Computed values

beta-AlLi in Fd-3m, No. 227, copper dopant on a lithium site, substituted fraction x = 1/16 by r²SCAN+D4 -> electronic density of states near the Fermi level (within about 0.4 eV) 0.146 states/eV per atom
CoBr2Cl in Cmcm, No. 63 by rev-vdW-DF2 -> atomic volume 23.9 Å³/atom
MgCdZn2O4 in I-42m by HSE06 (remark: doubtful: it includes the strain energy of another functional's geometry) -> energy relative to the composition-weighted average of CdZnO2 and MgZnO2 in their P-4m2 forms -0.749 meV atom⁻¹
GaTeCl in Pnnm, neutral H interstitial, 24-atom cell, from the pure elements by PET-MAD-S 1.6+D3(BJ) (machine-learned potential) -> defect formation energy 1.38 eV
(100)-oriented Al6Co surface in C2/m, No. 12, thickness t = 12.9 Å by PBEsol -> electronic density of states near the Fermi level (within about 0.2 eV) 0.391 states/eV per atom
(11-20)-oriented Ga3PAsSb surface in P3m1, No. 156, thickness t = 4.1 Å by PBE -> calculated smallest direct gap 1.626 eV
ZrHfN2 in P4/mmm, No. 123, at a (001) biaxial strain of +1% by PBEsol -> electronic density of states near the Fermi level (within about 0.4 eV) 0.306 states/eV per atom
Ga3InP2Sb2 in Cm, No. 8 by SevenNet-0 (machine-learned potential) -> heat of formation -0.20 eV/atom
Ti2CuAl in Pmmm by PBEsol -> electronic density of states near the Fermi level (within about 0.2 eV) 1.021 states/eV per atom
In3Al2PAs4 in Cm by PBE -> calculated HOMO-LUMO gap 0.147 eV
GaBAs2 in R3m, Al substituting for Ga, 1 in 7 by PBEsol -> a-axis lattice constant 3.681 Å, lattice parameter c 18.43 Å, volume change per atom 0.220 %
Ga3Ti5 in P63/mcm, No. 193 by PBEsol -> a-axis lattice constant 7.541 Å, lattice parameter c 5.225 Å [experiment: a = 7.604, c = 5.288 Å (diffraction)]
(010)-oriented SnMg2O4 surface in Pbam, No. 55, thickness t = 4.9 Å by PBEsol -> electron affinity χ 3.29 eV
ScZr2C3 in I4/mmm by LDA -> a-axis lattice constant 3.274 Å, lattice parameter c 13.88 Å
CSi3 in P3m1, (11-20) surface, 6.8 Å film by PBEsol -> electronic density of states near the Fermi level (within about 0.2 eV) 0.251 states/eV per atom
(100)-oriented α-cristobalite-like CO2 surface in P41212, No. 92, thickness t = 6.0 Å by PET-MAD-S 1.6 (machine-learned potential) -> surface energy γ 0.17 J m-2
NbTaTiC3 in P2/m, No. 10, neutral antisite niobium on the tantalum sublattice, 24-atom simulation cell by PBE -> electronic density of states near the Fermi level (within about 0.4 eV) 0.330 states/eV per atom
Zn5CdS5O in P3m1, No. 156 by LDA -> heat of formation -0.90 eV/atom
Al4AsP2Sb in Cm, No. 8 by LAK (remark: doubtful) -> hole conductivity effective mass (directional harmonic mean) 0.307 m_e
ZrTi2NbN4 in R3m, (11-20) surface, 6.1 Å film by r2SCAN -> electronic density of states near the Fermi level (within about 0.2 eV) 0.503 states/eV per atom
ZrAsBr in P3m1, No. 156, free-standing 2D crystal, 2 layers thick by PBE+D3(BJ) -> cleavage energy Ecl 0.44 J m-2
(100)-oriented cristobalite-type GeO2 surface in P41212, No. 92, thickness t = 10.0 Å by PBE0@PBE -> E_vac − E_VBM 10.08 eV
NaTl-type ZnLi in Fd-3m, No. 227 by PBE -> electronic density of states near the Fermi level (within about 0.4 eV) 0.315 states/eV per atom
ScSbSeTe2 in R3m, No. 160, free-standing 2D crystal, 1-layer by PBE (remark: doubtful) -> E_vac − E_VBM 5.67 eV
PtPdSi in I-4m2, Au substituting for Pd, 1 in 8 by PBEsol -> electronic density of states near the Fermi level (within about 0.4 eV) 0.418 states/eV per atom
CuAu-ordered Ga2SbAs in P-4m2, No. 115, neutral antimony vacancy, 32 atoms per supercell, pure elements as reference by PBE+D3(BJ) (remark: doubtful: it includes the strain energy of another functional's geometry) -> defect formation energy 2.50 eV
PdPtSbBi in P3m1, No. 156 by MACE-MPA-0 (machine-learned potential) -> heat of formation -0.39 eV/atom
TiZrPb2O6 in Pmm2, No. 25, nitrogen dopant on an oxygen site (next to 2 Zr), doped with 16.7% nitrogen by PBE -> a-axis lattice constant 4.134 Å, b lattice parameter 8.004 Å, average distance from the impurity site to the 2 nearest atoms 2.121 Å
Ir2TiHfSi4 in Pm, No. 6, neutral silicon vacancy (site 3 of 4), 32-atom simulation cell by r2SCAN -> electronic density of states near the Fermi level (within about 0.4 eV) 0.476 states/eV per atom
thortveitite-type In2Ge2O7, antimony dopant on a germanium site, substituted fraction x = 1/6 by mBJ -> calculated widest band gap in the vicinity of the Fermi level 3.627 eV, calculated HOMO-LUMO gap 0.000 eV [experiment: undoped In2Ge2O7 (C2/m): band gap = 4.43 eV]
SnPbSTe in R3m, No. 160, neutral antisite tin on the sulfur sublattice, 28 atoms per supercell, pure elements as reference by r2SCAN (remark: doubtful: it includes the strain energy of another functional's geometry) -> defect formation energy 2.04 eV
(010)-oriented BiAgS surface in Pnma, No. 62, thickness t = 6.6 Å by HSE06 -> calculated smallest direct gap 1.287 eV